Computed values

With WC, we obtain for a (100)-oriented InLa₂Ni₂ surface (space group P4/mbm) (t_film = 11.3 Å) a work function φ of 2.13 eV.

Calculations on a (10-10)-oriented BiPd₂ surface (space group P-62m) (t_film = 6.7 Å) with r2SCAN (remark: doubtful: the k-mesh, or the interpolation on it, may be too coarse) yield a work function φ of 4.36 eV.

With r2SCAN, we obtain for a (110)-oriented Au₄RhY₅ surface (space group P4/mmm) (t_film = 7.5 Å) a work function φ of 3.33 eV.

Calculations on the (100) surface of TaNb2W2Mo (space group Cmmm) (9.6 Å film) with PBEsol yield a work function φ of 3.98 eV.

Calculations on a (10-10)-oriented CuRh₃Ti₂ surface (space group P-3m1) (t_film = 7.4 Å) with rev-vdW-DF2 yield a work function φ of 4.26 eV.

With PBEsol+SOC, we obtain for a (110)-oriented CoH₆LaSr surface (space group F-43m) (t_film = 7.7 Å) a work function φ of 2.85 eV.

Calculations on a (001)-oriented layered perovskite O₄Sr₂V surface (t_film = 6.3 Å) with PBEsol yield a work function φ of 1.77 eV.

With HISS, we obtain for the (010) surface of ScZr2Au6 (space group C2/m) (23.0 Å film) a work function φ of 4.58 eV.

Calculations on a (110)-oriented film of Al₅Ni₂Pt₂Rh (film thickness ~8 Å, plane indexed on the ordered lattice, Ag replacing the outermost Pt atoms) with PBEsol yield a work function φ of 4.79 eV.

With HSE12s, we obtain for a (001)-oriented C₃Ti₂V₂ surface (space group C2/m) (t_film = 14.8 Å) (remark: doubtful) a work function φ of 4.07 eV.

With rev-vdW-DF2, we obtain for a sheet of C (space group P6/mmm) (4 layers) (remark: doubtful) a work function φ of 4.44 eV. Measurements on C (graphene, P63/mmc) find a work function of 4.39 eV (monolayer, threshold X-PEEM).

Calculations on a neutral V(C) center in a sheet of CF₂Ti₂ (45-atom supercell) with r2SCAN yield a work function φ of 4.56 eV.

Calculations on the (0001) surface of Ba6Sr8Ni (space group R-3) (13.9 Å film) with BEEF-vdW yield a work function φ of 2.62 eV.

Calculations on a (110)-oriented film of AgFeZr₄ (around 9 angstroms thick, outermost zirconium swapped out for titanium) with PBEsol yield a work function φ of 3.38 eV.

With HSE06, we obtain for the (010) surface of HgSn3SbP (space group P21/m) (7.9 Å film) (remark: doubtful: this k-mesh is coarse for a metal) a work function φ of 4.27 eV.

With r2SCAN, we obtain for a (110)-oriented Cu₂Hf surface (space group I4/mmm) (t_film = 11.5 Å) a work function φ of 4.38 eV.

Calculations on the (001) surface of SrN (space group C2/m) (13.3 Å film) with BEEF-vdW yield a work function φ of 2.20 eV.

Calculations on a (110)-oriented Ag₈Sb surface (space group I4/mmm) (t_film = 12.3 Å) with WC yield a work function φ of 4.12 eV.

With vdW-DF3-opt2, we obtain for a (0001)-oriented BPt₄ surface (space group R-3m) (t_film = 5.3 Å) a work function φ of 5.73 eV.

With SOGGA, we obtain for a (100)-oriented GeInTe₃ surface (space group P2₁/m) (t_film = 11.1 Å) a work function φ of 4.64 eV.

Calculations on a (100)-oriented CuH₂Ti₂ surface (space group I4/mmm) (t_film = 4.7 Å) with PBEsol yield a work function φ of 3.72 eV.

Calculations on a (110)-oriented rocksalt americium monophosphide surface (t_film = 11.9 Å) with HSE06 yield a work function φ of 3.29 eV.

With PBEsol, we obtain for a (10-10)-oriented GeTi₂ surface (space group P6₃/mmc) (t_film = 11.6 Å) a work function φ of 4.16 eV.

Calculations on a (010)-oriented Au₂Bi₂Sn surface (space group P2₁/m) (t_film = 6.5 Å) with HSE06 yield a work function φ of 4.17 eV.